First-principles data

At the r2SCAN level, Nb2WMo4 intermetallic [Fmm2] (at 4 GPa) shows a volume of 16.0 Å^3/atom.
At the PBEsol level, Cr2NiIr5 intermetallic [I4/mmm] shows an electronic density of states near the Fermi level (within about 0.2 eV) of 1.002 states/eV per atom, an electron spin polarization in an energy window around EF of 38.19 %, an isotropic shear modulus μ (Hill approximation) of 205.2 GPa, a Young's modulus (Voigt–Reuss–Hill average) of 508.1 GPa, a C11 of 642.8 GPa and a C12 of 120.8 GPa.
At the MACE-MPA-0 (machine-learned potential) level, Li2HgSiSe3Te [P1] (P1 order with 50% unlike pairs) shows an isotropic shear modulus μ (Hill approximation) of 12.02 GPa, a Young's modulus (Voigt–Reuss–Hill average) of 31.34 GPa, a Γ-point frequency of the computational cell's topmost phonon branch of 419.7 cm^-1, a relative energy vs. Cm ordering of -0.607 meV/atom, a VRH Poisson's ratio of 0.304 and a vL (polycrystal) of 3.003 km s⁻¹.
At the r2SCAN level, cesium mercury selenide (Cs2Hg2Se3) [C2/m] shows a CBM effective mass of 0.21 m0.
According to PBEsol, In3B2As2Sb3 [Cm] has a calculated energy gap of 0.00 eV.
According to PBEsol, SiSe2 [P21/c] (-3% uniaxial strain along [010], other dimensions held) has a strain energy Es of 2.876 meV/atom and a uniaxial stress σ (positive in tension) of -1.009 GPa.
At the PBEsol level, MgHg5S2Te4 [P3m1] (+2.4% biaxial strain in the (0001) plane) shows a volume of 32.1 Å^3/atom.
Measurements on As2S3 (phase not stated) find a smallest direct gap of 2.9 eV (single crystal, optical absorption and reflectivity). At the PBEsol level, As2S3 [P2_1/m] shows a calculated lowest direct band-gap energy E_dir of 0.890 eV.
At the PBE0 level, body-centered cubic Ag3PO4 (+1.5% biaxial strain in the (001) plane) shows a calculated lowest direct band-gap energy E_dir of 2.609 eV and a median ħω of optical transitions of 10.91 eV.
At the LDA level, strontium scandium zirconium oxide (Sr3Sc2ZrO9) [P-3m1] (remark: doubtful: it includes the strain energy of another functional's geometry) shows a heat of formation of -3.31 eV/atom.
At the PET-OMat-S (machine-learned potential) level, tin silicide (SnSi2) [Fm-3m] shows a volume of 23.9 Å^3/atom.
According to PBEsol+DMFT, hafnium cobalt germanide (Hf2Co3Ge) [P6_3/mmc] has a max. long-lived d moment (PM state) of 0.142 Bohr magnetons, a largest instantaneous d-shell magnetic moment of 1.442 Bohr magnetons and a quasi-particle mass in units of the bare band mass of 1.267.
At the rVV10 level, C20H18 [C2] shows a CBM effective mass of 3.17 m0.
In experiments on Ba2CaMoO6 (Fm-3m), the volume is 14.71 Å³/atom (diffraction). According to HSE06, barium calcium molybdenum oxide (Ba2CaMoO6) [C2/m] has a volume of 14.7 Å^3/atom.
At the PBEsol level, Co3Ni2 intermetallic [P4/mmm] shows a heat of formation of 0.01 eV/atom.
According to PBEsol, Ru7Rh2Ni intermetallic [P3m1] (-4.5% biaxial strain in the (0001) plane, other dimensions held) has an electronic density of states near the Fermi level (within about 0.2 eV) of 0.874 states/eV per atom, a strain energy Es of 150.2 meV/atom and a ⟨σ∥⟩ (tension positive) of -46.28 GPa.